Within ωB97X-D3(BJ), the gas-phase addition pathway from OsO$_4$ + CH$_4$ to OsO$_2$(CH$_3$O)(OH) is found to have a H-C distance (broken bond, in the product) of 3.47 Å, a H-C Mayer bond order (broken bond, in the product) of 0.00, a H-O distance (new bond in the product) of 0.98 Å, a H-O Mayer bond order (new bond in the product) of 0.95, a C-O distance (new bond in the product) of 1.43 Å and a C-O Mayer bond order (new bond in the product) of 0.91.
the gas-phase reaction HfCpCl3 + cyclo[OSiH2OSiH2OSiH2] → Hf(OSiH2OSiH2OSiH2Cl)CpCl2 (second reactant: a molecular model of a siloxane ring of three Si; surface modeled: silica) was studied in r2SCAN-D4//ωB97X-D3(BJ) (remark: not checked against measurements), where its activation enthalpy at 298 K (from separated reactants, singlet path) equals 54.8 kJ/mol.
Within rev-vdW-DF2//r2SCAN+rVV10, the reaction GeH4(g) + Cl* → GeH3* + HCl(g) (exchange with a surface group; the two bonds swap partners) at a surface Si atom that is rebonded to a step on Cl-terminated Si(001)-(2×1) with rebonded SB steps (4.73 nm² cell) (remark: not checked against measurements) is found to have an activation barrier (from the adsorbed state) of 1.64 eV, a transition-state energy (relative to the separated reactants) of 1.42 eV, a reverse barrier (from the adsorbed products) of 1.00 eV and an overall barrier (largest rise from any state to a later one, desorption included) of 1.64 eV.
Within TASK, substitutional Sb at a Si dangling-bond site back-bonded to three N atoms near the SiO$_2$/Si$_3$N$_4$ interface (2.0 Å into the amorphous Si3N4 from interface 1) (remark: one site in one model; a metastable level in HSE06; the defect moves or rebonds away from this site; the same calculation in HSE06 missed its lab check) is found to have a transition level above valence band of amorphous Si3N4 (-1/-2) of 2.63 eV.
gaseous Mo(O2CH) (name: (formato)molybdenum) was studied in binary-encounter-Bethe (BEB) theory on Hartree-Fock orbitals with an ωB97M-V threshold (remark: not checked against measurements; Hartree-Fock's electronic state may differ from DFT's), where its total electron-impact ionization cross section at 50 eV equals 8.97 Å², its total electron-impact ionization cross section at 70 eV equals 9.67 Å², its total electron-impact ionization cross section at 100 eV equals 9.65 Å², its total electron-impact ionization cross section at 200 eV equals 8.03 Å², its total electron-impact ionization cross section at 500 eV equals 4.92 Å² and its total electron-impact ionization cross section at 1000 eV equals 3.03 Å².
F in the asymmetric 52.2° Σ75 GB with boundary planes (3 -4 0) and (2 -11 10) in CsCl-structure RuAl (lowest arrangement found, 3.0 solute atoms per nm²) was studied in r²SCAN (remark: not checked against measurements; the solute changed the boundary's structure), where its segregation energy from its most stable site in bulk RuAl (negative if bound) (mean per solute atom) equals -3.79 eV.
Within HSE, Al$_{\mathrm{Zr}}$ in monoclinic ZrO$_2$ (net spin 1 μB at charge 0 and 0 μB at charge -1) (remark: the same atoms are lower as another defect; such energies were too low in their lab check) is found to have a vertical emission energy if radiative (electron capture at charge 0) of 2.91 eV.
Within LAK on r2SCAN geometries, an O atom (bonded to 3 In and 1 Ga; 2.72 Å from the defect) at an O vacancy (charge +2; the missing O was bonded to 2 Ga and 3 Zn; nearest metals Zn at 2.1 Å, Ga at 2.2 Å, Zn at 2.4 Å, Zn at 2.4 Å and Ga at 2.8 Å) in low-density amorphous InGaZnO$_4$ (5.53 g/cm³) (remark: such values missed their lab check; a learned potential made the glass; includes a lasting rearrangement of the glass) is found to have a quadrupole coupling C_Q of ¹⁷O of -2.84 MHz.
Within HSE, Fe$_{\mathrm{Ti}}$ in rutile TiO$_2$ (charge 0, spin 2, about D2h symmetry, nucleus: O with 2 Ti at 1.88 to 1.89 Å and 1 Fe at 2.05 Å, 2.05 Å from the atom with the most spin, mean of 2 alike) is found to have an isotropic ¹⁷O hyperfine coupling a of -17.5 MHz, an axial ¹⁷O hyperfine coupling b (A∥ = a + 2b) of -2.72 MHz, a quadrupole coupling eQVzz/h of ¹⁷O of -2.19 MHz, a field-gradient asymmetry η of 0.57, a net spin on the atom (in its Voronoi cell) of 0.077 electrons and a net s spin on the atom (in its PAW sphere) of 0.008 electrons.
MoF$_6$(ads) on clean Mo(110) (coverage 0.89 per nm², intact) was studied in r2SCAN+rVV10 (remark: this method missed its lab check; at best metastable, as a reacted form is lower in r2SCAN+rVV10), where its adsorption energy (negative if bound) equals -3.43 eV.
Within PBE0-D3(BJ)//ωB97X-D3(BJ), dissociative electron capture by gaseous IrO$_2$(OH) to form the IrO$_2$⁻ anion and neutral OH (remark: not checked against measurements) is found to have a thermochemical threshold energy at 0 K of 0.09 eV.
Within scalar-relativistic LDA, a free pair of neutral chlorine and iodine atoms (lowest electronic state found, head-on collision, by centre-of-mass energy) (remark: not checked against measurements) is found to have a distance of closest approach (at 1000 eV) of 0.590 Å and a distance of closest approach (at 3000 eV) of 0.3972 Å.
C$_{\mathrm{Si}}$–O$_{\mathrm{i}}$ in α-quartz SiO$_2$ [P3$_2$21, trigonal] (charge 0, C1 symmetry, local vibrational mode: the 5th highest of 5, in a phonon gap) was studied in r²SCAN (remark: its lab check passed, but had no case like this; may lie within the host's longitudinal optical band), where its harmonic wavenumber equals 907 cm-1, its harmonic wavenumber (¹³C in place of ¹²C at the defect's C) equals 905 cm-1 and its harmonic wavenumber (¹⁸O in place of ¹⁶O at the defect's O) equals 903 cm-1.
Within GGA-PBEsol, cubic Al [Fm-3m, cubic] (in tension along [221], other stresses relaxed) (remark: not checked against measurements) is found to have an engineering tensile strain at the peak stress of 12.5 %.
the gas-phase reaction MoO2(acac)2 + H2 → MoO2H(acac) + Hacac (acac: acetylacetonato) was studied in CCSD(T)//PBE0-D3(BJ) (remark: not checked against measurements), where its activation enthalpy at 298 K (one step, from separated reactants) equals 149.8 kJ/mol.
cubic LiRuIn$_2$ [Fm-3m, cubic] was studied in r²SCAN, where its lattice constant a equals 6.466 Å. Experiment gives LiRuIn2 (Fm-3m) a = 6.439 Å (diffraction).